{"formula": "rhombohedral In3Ga2AlN6", "sg": "R3", "case": "Cd_Ga (site 1 of 2), site fraction 1/4", "xc": "PBEsol", "remark": "doubtful", "total spin moment per cell [Bohr magnetons]": 0.243, "largest on-site spin moment [Bohr magnetons]": 0.034}
{"formula": "Cu2CdSiSSe3", "sg": "Cm", "case": "Te substituting for S, 1 in 4", "xc": "LDA", "calculated widest DOS gap near the Fermi level EF [eV]": 0.229, "calculated E_LUMO − E_HOMO [eV]": 0.229}
{"formula": "LaAu4Sb", "sg": "F-43m", "xc": "MS0", "remark": "doubtful", "average DOS within approximately ±0.4 eV of the Fermi level [states/eV per atom]": 0.313}
{"formula": "CsPbTlBr6", "sg": "P312", "case": "(11-20) surface, 3.8 Å film", "xc": "HSEsol+SOC", "calculated smallest valence-to-conduction band gap at the same k-point [eV]": 2.869}
{"formula": "monoclinic SnSSe", "sg": "C2/c", "case": "2D sheet, 2-layer slab", "measured": "SnSSe (alloy, P-3m1): band gap = 1.59 eV (nanostructure, diffuse reflectance)", "xc": "HISS", "calculated electronic band gap [eV]": 2.1}
{"formula": "triclinic Ti2Pt3S5Se5", "sg": "P1", "case": "Ta_Ti (next to 3 S and 3 Se), site fraction 1/4", "xc": "PET-MAD-S 1.6+D3(BJ) (machine-learned potential)", "ΔE_sub [eV]": 1.0}
{"formula": "monoclinic ordered AgTe0.5S1.5(010) surface", "sg": "Cc", "case": "11.4-Å-thick slab", "xc": "HISS+SOC", "remark": "doubtful: it includes the strain energy of another functional's geometry", "surface energy γ [J/m^2]": 0.2}
{"formula": "orthorhombic CrRh2", "sg": "Cmcm", "xc": "r2SCAN", "average DOS within approximately ±0.2 eV of the Fermi level [states/eV per atom]": 0.852}
{"formula": "trigonal Ni2AgCuIn2(11-20) surface", "sg": "P3m1", "case": "6.5-Å-thick slab", "xc": "LDA", "average DOS within approximately ±0.2 eV of the Fermi level [states/eV per atom]": 0.583}
{"formula": "monoclinic Ti5AlSb2", "sg": "C2/c", "case": "neutral Ti_Al, 32-atom cell, chemical potentials of the pure elements", "xc": "vdW-DF-cx", "remark": "doubtful: it includes the strain energy of another functional's geometry", "ΔEf [eV]": 1.8}
{"formula": "Na2Ta2SeS3", "sg": "P3m1", "case": "(11-20) surface, 5.1 Å film", "xc": "HISS", "remark": "doubtful: the run may have ended in a false, metastable or unconverged electronic or spin state", "CBM depth below vacuum [eV]": 3.4}
{"formula": "tetragonal HfNi6Sb", "sg": "P4/mmm", "case": "Ta_Hf, site fraction 1/4", "xc": "PBEsol", "average DOS within approximately ±0.4 eV of the Fermi level [states/eV per atom]": 0.564}